- monoclinic Mn3FeP4 (Pm, monoclinic): DFT-PBE total magnetic moment per atom 0.57 μB/atom
- orthorhombic Ge2AsF (Pmn21, orthorhombic): DFT (LDA) (remark: doubtful: the gap is so narrow that the bands may be inverted) orientationally averaged effective hole mass (harmonic average) 0.488 m₀
- hexagonal K5AgSe3 (P-62m, hexagonal), ε_biax = +1.5% in the (0001) plane: PBE+D3(BJ) volume per atom 36.1 Å^3/atom
- B1 InN, constrained to the ScN lattice: DFT (LDA) (remark: without LO-TO splitting) highest optical phonon frequency at Γ 418 cm^-1 [experiment: InN (F-43m): highest zone-centre phonon 457 cm⁻¹ (film, Raman scattering)]
- Li3Bi (P63/mmc): PBE+D3 effective mass of electrons 0.28 m₀
- In2SeS (P3m1), at 1.5 GPa: PBE+D3(BJ) (remark: without LO-TO splitting) highest optical phonon frequency at Γ 283 cm^-1
- orthorhombic ordered WSe1.5Te0.5 (Pmn21, orthorhombic): r2SCAN+rVV10 (remark: doubtful: it includes the strain energy of another functional's geometry) formation enthalpy -0.45 eV/atom
- hexagonal GaP, ε_biax = +1.5% in the (0001) plane: PBE+D3 strain energy per atom 5.496 meV atom⁻¹, mean in-plane stress (negative in compression) 2.735 GPa
- 3C-AlN: PBE0@PBE calculated energy band gap 5.24 eV [experiment: band gap 5.4 eV (zincblende, 0 K)]
- rhombohedral ordered SnS1.75Se0.25 (R3m, rhombohedral), ε_[0001] = +1%, uniaxial: PET-OMAD-S+D3(BJ) (machine-learned potential) volume per atom 22.2 Å^3/atom
- orthorhombic ordered W0.75Mo0.25Si2 (Cmmm, orthorhombic), ε_biax = +0.5% in the (100) plane: PET-MAD-S 1.6 (machine-learned potential) volume per atom 13.4 Å^3/atom
- WTe2, nanosheet: DFT-PBE (remark: doubtful: it includes the strain energy of another functional's geometry) formation enthalpy -0.10 eV/atom